Simulation summary

Q: What does PBEsol+SOC give for InGeCrF6 (P3) (+1.5% uniaxial strain along [11-20])?
A: The largest single-site spin moment (m$_{max}$) is 2.816 μB and the highest atom-resolved orbital moment m$_{L}$ in absolute value is 0.041 μB.

Task: estimate the HSE06+D3(BJ) result for CeHI2 (P63/mmc).
Answer: largest single-site spin moment (m$_{max}$) 0.947 μB

Task: estimate the r2SCAN+rVV10 result for ilmenite-type MnNiO$_{3}$ (under biaxial strain of -3% in the (0001) plane, other dimensions fixed).
Answer: largest single-site spin moment (m$_{max}$) 2.451 μB
Experiment gives unstrained MnNiO3 (R-3) an ordered moment of 2.2 μB (for Mn, neutron diffraction).

Q: What does vdW-DF2 give for Mn1 O3 Pb1 (R$\bar{3}$)?
A: The largest single-site spin moment (m$_{max}$) is 2.618 μB.

Task: estimate the SOGGA result for MgV2Te4 (C2/m).
Answer: largest single-site spin moment (m$_{max}$) 1.925 μB

Task: estimate the HSE06 result for Eu4 O4 S1 Se1 (C2/m).
Answer: largest single-site spin moment (m$_{max}$) 5.971 μB and mixing enthalpy with respect to P$\bar{3}$m1 Eu$_{2}$O$_{2}$S and P$\bar{3}$m1 Eu$_{2}$O$_{2}$Se 5.201 meV/atom

Task: estimate the HSE06 result for Fe1 La1 O6 Sr2 (Fm$\bar{3}$m) (remark: not the ground state).
Answer: largest single-site spin moment (m$_{max}$) 2.826 μB

Q: What does HSE06 give for Gd2 O7 Si2 (C2/m)?
A: The largest single-site spin moment (m$_{max}$) is 6.933 μB.

Q: What does r2SCAN give for Mo1 O6 Ti1 V2 (R3) (-2.4% (11$\bar{2}$0) biaxial strain) (remark: doubtful: the cells may be in different spin or electronic states, so their differences needn't come from the stated change)?
A: The largest single-site spin moment (m$_{max}$) is 1.827 μB and the energy difference ΔE with respect to the unstrained lattice is 9.763 meV/atom.

Q: What does r2SCAN+rVV10 give for Ni2 O6 Sb1 Sc1 (R3) (-1.5% (11$\bar{2}$0) biaxial strain) (remark: not the ground state)?
A: The largest single-site spin moment (m$_{max}$) is 1.674 μB.
In the lab, unstrained Ni2 O6 Sb1 Sc1 (R3) shows an ordered moment of 1.72 μB (for Ni, 4 K, neutron powder diffraction).

Q: What does HSE12s give for Fe2 Mn1 Ni1 (I4/mmm) (+1% (001) biaxial strain)?
A: The largest single-site spin moment (m$_{max}$) is 4.133 μB.

Task: estimate the mBEEF result for GdGaO3 (C2/m).
Answer: largest single-site spin moment (m$_{max}$) 6.825 μB

Task: estimate the PBEsol+SOC result for Co7 Cu1 (Fm$\bar{3}$m).
Answer: largest single-site spin moment (m$_{max}$) 1.622 μB and highest atom-resolved orbital moment m$_{L}$ in absolute value 0.076 μB

Task: estimate the optB88-vdW+U+SOC result for Al1 O3 Pr1 (R$\bar{3}$c).
Answer: largest single-site spin moment (m$_{max}$) 1.859 μB and highest atom-resolved orbital moment m$_{L}$ in absolute value 0.358 μB

Task: estimate the PBEsol result for Cd1 F6 In2 Mn1 (Fm$\bar{3}$m) (in the In$_{2}$MnZnF$_{6}$ lattice).
Answer: largest single-site spin moment (m$_{max}$) 4.166 μB

Task: estimate the PBEsol result for Ba2 Gd1 O6 Ta1 (Fm$\bar{3}$m).
Answer: largest single-site spin moment (m$_{max}$) 6.758 μB

Task: estimate the PBEsol result for La6IrO12 (R-3) (+1.6% uniaxial strain along [0001]).
Answer: largest single-site spin moment (m$_{max}$) 1.297 μB, energy difference ΔE with respect to the unstrained lattice 1.865 meV/atom and uniaxial stress σ (positive in tension) 2.355 GPa

Task: estimate the PBEsol result for La2 Mn2 O3 Te2 (I4/mmm) (under biaxial strain of -2.4% in the (100) plane, other dimensions fixed).
Answer: largest single-site spin moment (m$_{max}$) 3.634 μB, energy difference ΔE with respect to the unstrained lattice 11.96 meV/atom and average of the two in-plane principal stresses (tension taken as positive) -4.533 GPa

Task: estimate the HSE12s result for Dy2 Ni2 Te1 (P$\bar{6}$m2).
Answer: largest single-site spin moment (m$_{max}$) 5.071 μB

Task: estimate the HSE06 result for rhombohedral V$_{2}$O$_{3}$ (+1.6% axial strain in the [0001] direction).
Answer: largest single-site spin moment (m$_{max}$) 1.675 μB, energy difference ΔE with respect to the unstrained lattice 2.223 meV/atom and uniaxial stress σ (positive in tension) 4.345 GPa
Measurements on unstrained V2O3 (R-3c) find an ordered moment of 1.2 μB (for V).

Task: estimate the RS-DDH result for Cu1 O3 Si1 (Pmma) (+1% (001) biaxial strain) (remark: not the ground state).
Answer: largest single-site spin moment (m$_{max}$) 0.780 μB

Q: What does HSE06 give for Ag2 Fe1 S4 Si1 (Fmm2)?
A: The largest single-site spin moment (m$_{max}$) is 3.562 μB.

Task: estimate the r2SCAN+rVV10 result for Co1 O6 P2 (P$\bar{3}$1m) (in the CoAs$_{2}$O$_{6}$ lattice).
Answer: largest single-site spin moment (m$_{max}$) 2.732 μB

Task: estimate the N12-SX result for F6 In1 P1 V1 (P3).
Answer: largest single-site spin moment (m$_{max}$) 2.673 μB